Simulation summary

r²SCAN gives RhIn3 (P42/mnm, no. 136) (pressure: 2 GPa) a density of states within about 0.4 eV of the Fermi level of 0.285 states/eV per atom.
PBEsol+DMFT predicts that ScCu7O12 (Im-3, no. 204) has a largest lasting moment of a d shell in the paramagnet of 0.155 μB, a largest instantaneous moment of a d shell of 0.994 μB and a mass enhancement of the quasiparticles of 1.357.
GGA-PBEsol gives MnIr4Al5 (P4/mmm, no. 123) a net moment of 0.13 μB/atom.
r2SCAN+SOC gives LaGe (Cmcm, no. 63) a density of states within about 0.2 eV of the Fermi level of 0.798 states/eV per atom and a mean Fermi velocity of 3.171 10⁵ m/s.
MACE-MPA-0 (machine-learned potential) gives Cs2SnO2 (P-1, no. 2) an energy of formation of -1.49 eV/atom.
AM05 gives Li2MgF4 (Cmmm) a volume of 10.8 Å³/atom.
rVV10 predicts that C4H10N2S4 (P21/c, no. 14) has a theoretical smallest direct gap of 0.636 eV.
HSE06+D3 gives AuCl3 (P21/c, no. 14) (biaxially strained by -1% in the (001) plane) a lattice constant a of 6.643 Å, a lattice constant b of 11.14 Å, a lattice constant c of 6.705 Å, a density of 4.464 g/cm³, a mean distance to the nearest neighbour of 2.267 Å and a shortest distance from Au to its first shell of neighbours of 2.241 Å. Measurements on AuCl3 (P21/c) find a = 6.57, b = 11.04, c = 6.44 Å (X-ray cell quoted from Acta Cryst. 11, on the paper's own axes). Measurements on unstrained AuCl3 (P21/c) find a density of 4.7 g/cm³.
SCAN gives Pt2Ge (P63/mmc, no. 194) a density of states within about 0.2 eV of the Fermi level of 0.440 states/eV per atom.
r²SCAN predicts that NbCuAl (Imma, no. 74) (in the ZrCuAl lattice) has a shear modulus (Hill average) of 75.66 GPa, a Young's modulus (Hill average) of 181.3 GPa, a Poisson's ratio (Hill average) of 0.198, a longitudinal speed of sound in a polycrystal of 5.672 km/s, a transverse speed of sound in a polycrystal of 3.479 km/s and an elastic Debye temperature of 451.4 K.
r2SCAN+SOC predicts that Heusler MnRu2Sb has a density of states within about 0.2 eV of the Fermi level of 0.593 states/eV per atom, a largest spin moment on one atom of 3.741 μB and a largest orbital moment on one atom, in size of 0.023 μB. Experimentally, it has an ordered moment of 4.4 μB (for Mn, neutron diffraction).
DFT-LDA predicts that Cu2GaAlO4 (P-3m1, no. 164) (biaxially strained by -0.8% in the (0001) plane) has a mean electron mass of 0.55 m_e.